Crystal, Space group, System, experiment, Theory, Remark, Result
La8PtAu2, C2/m, -, -, GGA-PBEsol, -, formation energy -0.48 eV atom⁻¹
rhombohedral YScCS, "R3m, #160", "substitutional N impurity at the C site (NC), 1-in-13 replacement", -, r2SCAN+rVV10, -, energy of substitution -2.86 eV
Ni4Cu3Al, Pmm2, "neutral Ni-on-Al antisite, 32-atom cell", -, HSEsol, -, DOS near EF (about ±0.4 eV) 0.498 states/eV per atom
TaSn2PtSe8, P3m1, -, -, rVV10, -, elastic stiffness constant C33 37.66 GPa; elastic stiffness constant C44 11.24 GPa; isotropic Poisson ratio (VRH) 0.278
trigonal HfPt2S2Se4, "P3m1, #156", -, -, r2SCAN+D3(BJ), -, unit-cell edge length a 3.675 Å; lattice constant c 16.81 Å
monoclinic Ca2Mg9La, "C2/m, #12", -, -, HSE, -, DOS near EF (about ±0.4 eV) 0.538 states/eV per atom
trigonal Eu3Cu2Zn2P4, "P-3m1, #164", -, -, BEEF-vdW, -, DOS near EF (about ±0.4 eV) 1.500 states/eV per atom; spin polarization P close to the Fermi level 97.18 %; maximum local spin moment 6.584 μ_B
tetragonal Ag8Al, "I4/mmm, #139", "(100) slab, 4.3 Å slab", -, r2SCAN+D4, doubtful, vacuum work function 4.15 eV
monoclinic FeIr2, "P2_1/m, #11", "neutral Ir vacancy (VIr) (next to 6 Fe and 6 Ir), supercell size: 24 atoms", -, r²SCAN, -, DOS near EF (about ±0.4 eV) 0.854 states/eV per atom; spin polarization P close to the Fermi level -3.64 %; total spin magnetic moment of the cell 0.663 μ_B; maximum local spin moment 3.099 μ_B
tetragonal BeZn3Te4, "I-42m, #121", "(100) slab, 14.9 Å slab", -, r²SCAN, -, CBM depth below vacuum 4.37 eV
NaScGe2O6 pyroxene, -, "(001) slab, 5.3 Å slab", -, HSE, -, CBM depth below vacuum 3.15 eV
orthorhombic Y3LuSc4In4O2, "Amm2, #38", -, -, SevenNet-0 (machine-learned potential), -, polycrystalline shear wave velocity 1.797 km s⁻¹; ΘD (elastic) 213.2 K
Ca3TaN3, Cmcm, -, -, HSE, -, formation energy -1.08 eV atom⁻¹
C15 TaCr2, -, "substitutional Mn impurity at the Ta site (MnTa), 1-in-8 replacement", -, DFT-LDA, -, DOS near EF (about ±0.4 eV) 1.033 states/eV per atom; spin polarization P close to the Fermi level 5.16 %; total spin magnetic moment of the cell 3.939 μ_B; maximum local spin moment 2.650 μ_B
orthorhombic PdNiIn4, "Fmmm, #69", "substitutional Pb impurity at the In site (PbIn), 1-in-16 replacement", -, SevenNet-l3i5 (machine-learned potential), -, energy of substitution 0.48 eV
cubic Cu7Zn, "Fm-3m, #225", "neutral Zn vacancy (VZn), supercell size: 32 atoms", -, r²SCAN, -, DOS near EF (about ±0.4 eV) 0.296 states/eV per atom
Pt6Ga8Si, R-3, "(10-11) surface, 11.7 Å film", -, r²SCAN, -, surface formation energy 1.27 J m⁻²
trigonal Hf3ZrC2Sn2, "P3m1, #156", -, -, r2SCAN+D3(BJ)-ATM, -, DOS near EF (about ±0.2 eV) 0.363 states/eV per atom
C14 CeOs2, -, "(10-10) slab, 13.8 Å slab", -, PET-OMat-S (machine-learned potential), -, surface formation energy 1.75 J m⁻²
triclinic Zn2SSe, "P1, #1", "neutral antisite Zn on the Se sublattice (ZnSe) (site 2 of 3), supercell size: 36 atoms", -, r²SCAN, doubtful, total spin magnetic moment of the cell 2 μ_B
baddeleyite titanium dioxide, -, -, "TiO2 (anatase, I41/amd): band gap = 3.2 eV (bulk value)", GGA-PBEsol, -, calculated band gap 2.21 eV
rhombohedral MnPtF6, "R-3, #148", -, -, HSE, not the ground state; doubtful: it includes the strain energy of another functional's geometry, formation energy -2.04 eV atom⁻¹
HfVAu4, P4/mmm, "(101) surface, 6.4 Å film", -, r²SCAN, -, net magnetic moment μ 0.00 μ_B/atom
tetragonal TiWCr2N2, "P4mm, #99", "substitutional O impurity at the N site (ON) (next to 1 Cr, 1 Ti and 4 W), 1-in-8 replacement", -, r²SCAN, -, energy of substitution -0.68 eV
tetragonal VRh4Pt4, "I4/mmm, #139", "(110) slab, 11.5 Å slab", -, PET-OMat-S (machine-learned potential), -, surface formation energy 2.02 J m⁻²
bcc tantalum, -, -, -, DFT-LDA, -, DOS near EF (about ±0.4 eV) 1.334 states/eV per atom
hexagonal ScPtNiGa, "P6_3mc, #186", "(10-10) slab, 14.4 Å slab", -, HSEsol, -, DOS near EF (about ±0.2 eV) 0.468 states/eV per atom
tetragonal FeIr2Rh, "I4/mmm, #139", "(100) slab, 3.8 Å slab", -, r²SCAN, -, DOS near EF (about ±0.2 eV) 1.207 states/eV per atom; spin polarization P close to the Fermi level -19.64 %; maximum local spin moment 3.359 μ_B
cubic Ca3SiO, "Pm-3m, #221", -, "Ca3SiO (Pnma): band gap = 0.87 eV (powder, diffuse reflectance)", HISS, -, calculated largest gap near EF 0.683 eV; calculated highest occupied to lowest unoccupied eigenvalue gap 0.683 eV
α′-gallium(III) sulfide, "Cc, #9", -, band gap = 2.8 eV, HISS, -, calculated largest gap near EF 3.494 eV; calculated highest occupied to lowest unoccupied eigenvalue gap 3.494 eV
tetragonal Sc4CoAl3, "P4/mmm, #123", "substitutional Ir impurity at the Co site (IrCo), 1-in-4 replacement", -, r²SCAN, -, unit-cell edge length a 3.304 Å; lattice constant c 13.53 Å; average bond length at the dopant site (8 nearest neighbors) 2.788 Å; lattice volume change on a per-atom basis 0.234 %
trigonal MgY2Rh3, "P-3m1, #164", "(10-10) slab, 4.0 Å slab", -, HSE, -, vacuum work function 3.04 eV